At the PBEsol+U level, orthorhombic Cl1 Cs2 Cu1 I5 Mn1 (#42) (spiral magnetic structure, 120° turn angle) shows a largest spin moment on one atom of 3.935 μB and an energy relative to the parallel start of 6.680 meV per Mn atom.
At the HSE level, hexagonal O8 U3 (#189) (initial space group P-62m) shows a largest spin moment on one atom of 0.590 μB.
According to HSE, rhombohedral Co1 F6 Tl1 (#148) has a largest spin moment on one atom of 3.319 μB.
At the r2SCAN+rVV10 level, monoclinic ordered CrBr$_{3.5}$Cl$_{0.5}$ (#8) shows a largest spin moment on one atom of 2.827 μB.
At the optB88-vdW level, triclinic Cu2 O6 Pb1 Sr3 (#1) (C2 configuration) (remark: doubtful) shows a largest spin moment on one atom of 0.000 μB.
According to GGA-PBEsol, trigonal S4 Te4 V1 W3 (#156) (remark: doubtful) has a largest spin moment on one atom of 0.516 μB.
According to HSEsol, monoclinic ordered CaCuCrTe$_{0.5}$S$_{2.5}$ (#6) has a largest spin moment on one atom of 3.067 μB.
At the PBEsol+SOC level, tetragonal F6 Mg1 Mn1 Rb2 (#123) ((001)-plane biaxial strain: +1.5%) (remark: not the ground state) shows a largest spin moment on one atom of 4.561 μB and a largest orbital moment on one atom, in size of 0.000 μB.
According to mTASK, trigonal Mg1 Mn1 O6 Te1 (#149) (at 6 GPa) (remark: not the ground state) has a largest spin moment on one atom of 3.075 μB.
According to GGA-PBEsol, tetragonal Ag1 Gd1 Se2 (#109) has a largest spin moment on one atom of 6.739 μB.
According to GGA-PBEsol, hexagonal Fe1 Ga1 O3 (#194) (parallel spins) has a largest spin moment on one atom of 4.062 μB. In experiments on Fe1 Ga1 O3 (Pna21), the ordered moment is 4.5 μB (for Fe, Fe2 site).
According to HSE, orthorhombic ordered VCl$_{0.5}$I$_{2.5}$ (#38) has a largest spin moment on one atom of 1.995 μB.
According to vdW-DF, MgCoPt2B (P4/mmm) (on the lattice of MgCoNi2B) has a largest spin moment on one atom of 0.000 μB.
At the PBEsol+U level, trigonal Co1 F6 Na1 Rh1 (#149) shows a largest spin moment on one atom of 2.716 μB.
According to HSE, orthorhombic Mg2 O3 V1 (#71) (under uniaxial strain of -2% in the [010] direction) has a largest spin moment on one atom of 2.578 μB, an energy relative to the unstrained cell of 4.254 meV/atom and a uniaxial stress, positive in tension of -7.204 GPa.
At the LDA+U level, NiOF3 (C2/m) shows a largest spin moment on one atom of 2.032 μB.
At the TASK level, TiFe2Ge (Fm-3m) (on the lattice of HfFe2Ge) (remark: doubtful) shows a largest spin moment on one atom of 2.699 μB.
According to HSE, hexagonal Co1 Ga1 S7 Y3 (#173) (ferromagnetic (0001) sheets with alternating magnetization) has a largest spin moment on one atom of 1.874 μB.
According to GGA-PBEsol, orthorhombic Ca2 Mn1 O3 (#71) has a largest spin moment on one atom of 4.096 μB.
According to PBE0-1/3, monoclinic Ba1 La1 Ni1 O6 Sb1 (#8) (at 4 GPa) has a largest spin moment on one atom of 1.771 μB.
At the HSE level, monoclinic FeNbO$_4$ (#13) ((001)-plane biaxial strain: +1%) shows a largest spin moment on one atom of 4.237 μB.
According to mTASK, monoclinic C$_8$H$_{20}$AsLiO$_4$ (#15) (at 9 GPa) has a largest spin moment on one atom of 0.845 μB.
At the PBEsol+SOC level, tetragonal Bi1 Fr1 Mn1 (#129) shows a largest spin moment on one atom of 3.896 μB and a largest orbital moment on one atom, in size of 0.106 μB.
At the vdW-DF-cx level, trigonal Fe1 H6 Li1 Na2 (#164) (spiral magnetic structure, 120° turn angle) shows a largest spin moment on one atom of 1.087 μB and an energy relative to the parallel start of 2.494 meV per Fe atom.
At the optPBE-vdW level, rhombohedral Na1 Nd1 O2 (#166) (remark: doubtful: the cells may be in different spin or electronic states, so their differences needn't come from the stated change) shows a largest spin moment on one atom of 2.816 μB.
At the rVV10+SOC level, orthorhombic Br1 Er1 S1 (#59) shows a largest spin moment on one atom of 2.666 μB and a largest orbital moment on one atom, in size of 2.008 μB.
According to PBEsol+SOC, trigonal Al1 F6 Ni1 Tl1 (#149) has a largest spin moment on one atom of 1.667 μB and a largest orbital moment on one atom, in size of 0.172 μB.
According to r2SCAN+D3(BJ), monoclinic Cu1 O2 Sn1 (#12) ((010)-plane biaxial strain: -3%) has a largest spin moment on one atom of 0.616 μB, an energy relative to the unstrained cell of 11.28 meV/atom and a mean in-plane stress, positive in tension of -3.839 GPa.
According to HSE, MnIn2SnO6 (R3) has a largest spin moment on one atom of 4.582 μB.
At the GGA-PBEsol level, cubic Al1 Fe4 Hf1 (#216) (moments at tetrahedral angles) shows a largest spin moment on one atom of 1.066 μB and an energy relative to the parallel start of 128.2 meV per Fe atom.
According to DFT-LDA, La2NiSe4 (Fmmm) has a largest spin moment on one atom of 0.194 μB.
According to HISS, V2ReS4Se2 (P3m1) has a largest spin moment on one atom of 1.331 μB.